Calculated properties

K2CuGaH6 (potassium copper gallium hydride) (space group Fm-3m), at p = 3 GPa
functional: PBEsol
density of states N(E) averaged over approximately E_F ± 0.2 eV: 0.108 states/eV per atom

PtTe (platinum telluride) (space group R-3m), -2% (0001) biaxial strain
functional: LDA
density of states N(E) averaged over approximately E_F ± 0.2 eV: 0.485 states/eV per atom
Fermi velocity averaged over the Fermi surface: 8.083 10⁵ m/s

PdTe2 (space group P-3m1)
functional: r2SCAN
density of states N(E) averaged over approximately E_F ± 0.2 eV: 0.460 states/eV per atom
Fermi velocity averaged over the Fermi surface: 6.545 10⁵ m/s
melting temperature: 909.8 K
experiment: melting point = 1025 K

intermetallic RuPt (space group P-6m2), -3% (11-20) biaxial strain
functional: r2SCAN+SOC
density of states N(E) averaged over approximately E_F ± 0.2 eV: 1.163 states/eV per atom
Fermi velocity averaged over the Fermi surface: 3.810 10⁵ m/s

V3Ta2CN4 (space group P3m1), using the Ta2Nb3CN4 cell parameters
functional: PBE
density of states N(E) averaged over approximately E_F ± 0.2 eV: 0.450 states/eV per atom

δ-HfN
functional: PW91
density of states N(E) averaged over approximately E_F ± 0.2 eV: 0.299 states/eV per atom
Fermi velocity averaged over the Fermi surface: 11.04 10⁵ m/s

L12 Fe3Ge
functional: PBEsol
density of states N(E) averaged over approximately E_F ± 0.2 eV: 0.757 states/eV per atom
spin polarisation of the electronic states near the Fermi level: -64.51 %
max. atomic spin moment m_s: 2.111 Bohr magnetons
experiment: ordered moment = 2.2 μB (for Fe, magnetization and Mossbauer spectroscopy)

bcc Pb
functional: r2SCAN
density of states N(E) averaged over approximately E_F ± 0.2 eV: 0.565 states/eV per atom
Fermi velocity averaged over the Fermi surface: 13.81 10⁵ m/s

Hf2CN (space group R-3m)
functional: PBE
density of states N(E) averaged over approximately E_F ± 0.2 eV: 0.222 states/eV per atom
Fermi velocity averaged over the Fermi surface: 9.070 10⁵ m/s

TaWCrN3 (tantalum tungsten chromium nitride) (space group P-6)
functional: PBE
density of states N(E) averaged over approximately E_F ± 0.2 eV: 0.397 states/eV per atom
spin polarisation of the electronic states near the Fermi level: 74.33 %
max. atomic spin moment m_s: 2.426 Bohr magnetons

Bi (space group Fm-3m)
functional: PBEsol+SOC
density of states N(E) averaged over approximately E_F ± 0.2 eV: 0.652 states/eV per atom
Fermi velocity averaged over the Fermi surface: 11.39 10⁵ m/s

ThPd2H2 (space group P6/mmm), on the lattice of ThNi2H2
functional: r2SCAN
density of states N(E) averaged over approximately E_F ± 0.2 eV: 0.344 states/eV per atom

eta-Sn4Au (space group Ccce), -2.25% (001) biaxial strain
functional: r2SCAN
density of states N(E) averaged over approximately E_F ± 0.2 eV: 0.412 states/eV per atom
mean biaxial stress (tension positive): -2.800 GPa

intermetallic LiAu3 (space group I4/mmm), +1.5% (001) biaxial strain
functional: PBE
density of states N(E) averaged over approximately E_F ± 0.2 eV: 0.262 states/eV per atom
Fermi velocity averaged over the Fermi surface: 10.23 10⁵ m/s
E_strained − E_unstrained: 2.643 meV per atom
mean biaxial stress (tension positive): 1.542 GPa

Ag2Cu3Se4 (space group P-43m)
functional: PBEsol
remark: doubtful
density of states N(E) averaged over approximately E_F ± 0.2 eV: 0.730 states/eV per atom

TiCr3S6 (titanium chromium sulfide) (space group R3)
functional: r2SCAN
density of states N(E) averaged over approximately E_F ± 0.2 eV: 0.482 states/eV per atom
spin polarisation of the electronic states near the Fermi level: 84.53 %
max. atomic spin moment m_s: 2.873 Bohr magnetons

VTaSe4 (vanadium tantalum selenide) (space group P-6m2), -0.8% (0001) biaxial strain
functional: r2SCAN
density of states N(E) averaged over approximately E_F ± 0.2 eV: 0.456 states/eV per atom
spin polarisation of the electronic states near the Fermi level: 6.62 %
max. atomic spin moment m_s: 1.116 Bohr magnetons

WN (tungsten nitride) (space group P63mc)
functional: revPBE
density of states N(E) averaged over approximately E_F ± 0.2 eV: 0.675 states/eV per atom
Fermi velocity averaged over the Fermi surface: 3.980 10⁵ m/s

MnS2 (manganese sulfide) (space group Pnnm)
functional: PBE
density of states N(E) averaged over approximately E_F ± 0.2 eV: 0.262 states/eV per atom
max. atomic spin moment m_s: 1.086 Bohr magnetons
experiment: MnS2 (Pa-3): ordered moment = 5 μB (for Mn, 4.2 K)

CaAl2 (space group I4/mmm), on the lattice of CaCd2
functional: MS2
remark: doubtful
density of states N(E) averaged over approximately E_F ± 0.2 eV: 0.428 states/eV per atom

intermetallic Fe3Ni5 (space group Pmm2)
functional: PBEsol
density of states N(E) averaged over approximately E_F ± 0.2 eV: 1.001 states/eV per atom
spin polarisation of the electronic states near the Fermi level: -65.88 %
max. atomic spin moment m_s: 2.704 Bohr magnetons

SMoO6 (space group P4/mmm)
functional: PBE
remark: doubtful
density of states N(E) averaged over approximately E_F ± 0.2 eV: 0.185 states/eV per atom

ReSSe, 2D sheet
functional: PBE
density of states N(E) averaged over approximately E_F ± 0.2 eV: 0.533 states/eV per atom

Hf2Zr2WC5 (hafnium zirconium tungsten carbide) (space group R-3m), +1% (0001) biaxial strain
functional: LAK
density of states N(E) averaged over approximately E_F ± 0.2 eV: 0.195 states/eV per atom